DFT results

Task: estimate the PBEsol result for a slab model of the (111) surface of Nb3Sn (about 7 Å thick).
Answer: unit-cell parameter a 5.897 Å, average nearest-neighbour interatomic distance 2.864 Å and vertical distance between the top and bottom atoms 5.452 Å

In the lab, TiSi2 (Fddd) shows a = 4.8, b = 8.268, c = 8.552 Å (diffraction, on the paper's own axes) and a density of 4.12 g/cm³ (C54, calculated from lattice constants, X-ray).
Q: What does PBE give for C54 TiSi2 (space group No. 70)?
A: The unit-cell parameter a is 4.802 Å, the unit-cell edge length b is 8.253 Å, the cell length c is 8.572 Å, the ρ is 4.068 g/cm³, the average nearest-neighbour interatomic distance is 2.543 Å and the separation of the closest pair of atoms is 2.535 Å.

As measured, SiSe2 (Ibam) has a = 5.998, b = 9.669, c = 5.851 Å (diffraction, on the paper's own axes).
Q: What does rev-vdW-DF2 give for orthorhombic SiSe2 (under +1% of biaxial strain in the (100) plane)?
A: The unit-cell parameter a is 5.941 Å, the unit-cell edge length b is 9.511 Å and the cell length c is 5.953 Å.

Task: estimate the PBEsol result for WIrO4 (space group No. 65).
Answer: unit-cell parameter a 6.540 Å, unit-cell edge length b 6.687 Å and cell length c 3.016 Å

Q: What does PBE give for the point defect Ge_Al (site 4 of 4) in InAl2N3 (space group No. 8) (1 in 12)?
A: The unit-cell parameter a is 12.14 Å, the unit-cell edge length b is 3.257 Å, the cell length c is 7.772 Å, the average bond length at the dopant site (4 nearest neighbors) is 1.930 Å and the per-atom volume change ΔV/V0 is 1.146 %.

In experiments on WGe2 (I4/mmm), a = 3.32, c = 8.192 Å (MoSi2 type, Ge-rich limit of homogeneity range, quenched from 77 kbar synthesis, X-ray powder diffraction) and the density is 12.1 g/cm³ (MoSi2 type, X-ray density, Ge-rich limit of homogeneity range, X-ray powder diffraction).
Task: estimate the PBE result for WGe2 (space group No. 139).
Answer: unit-cell parameter a 3.342 Å, cell length c 8.288 Å, ρ 11.81 g/cm³, average nearest-neighbour interatomic distance 2.702 Å and separation of the closest pair of atoms 2.694 Å

Task: estimate the PBE result for the point defect Ta_Nb in C15 NbCr2 (space group No. 227) (1 in 8).
Answer: unit-cell parameter a 6.941 Å, average bond length at the dopant site (16 nearest neighbors) 2.906 Å and per-atom volume change ΔV/V0 -0.086 %

Experiment gives SiO2 (P41212) a = 4.971, c = 6.928 Å (α-cristobalite, 296 K) and a density of 2.26 g/cm³ (cristobalite, X-ray density, phase in fly ash sintered at 1200 C, X-ray diffraction).
Q: What does PBEsol give for α-cristobalite SiO2 (space group P41212)?
A: The unit-cell parameter a is 5.032 Å, the cell length c is 7.017 Å, the ρ is 2.246 g/cm³, the average nearest-neighbour interatomic distance is 1.619 Å and the separation of the closest pair of atoms is 1.619 Å.

Q: What does PBE give for the point defect P_Ge in zinc-blende Si0.5Ge0.5 (space group No. 216) (1 in 16)?
A: The unit-cell parameter a is 5.575 Å, the average bond length at the dopant site (4 nearest neighbors) is 2.360 Å and the per-atom volume change ΔV/V0 is -1.200 %.

Task: estimate the PBEsol result for the point defect Pd_Si (site 1 of 2) in HfZrSi2O8 (space group No. 8) (1 in 6).
Answer: unit-cell parameter a 12.21 Å, unit-cell edge length b 3.777 Å, cell length c 6.490 Å, average bond length at the dopant site (6 nearest neighbors) 1.968 Å and per-atom volume change ΔV/V0 2.532 %

Q: What does PBEsol give for the point defect P_Si in ZrPtSi (space group No. 216) (1 in 8)?
A: The unit-cell parameter a is 6.068 Å, the average bond length at the dopant site (4 nearest neighbors) is 2.658 Å and the per-atom volume change ΔV/V0 is -0.018 %.

Q: What does PBEsol give for the point defect O_N in Zr3CN2 (space group No. 164) (1 in 8)?
A: The unit-cell parameter a is 3.255 Å, the cell length c is 7.927 Å, the average bond length at the dopant site (6 nearest neighbors) is 2.354 Å and the per-atom volume change ΔV/V0 is 0.057 %.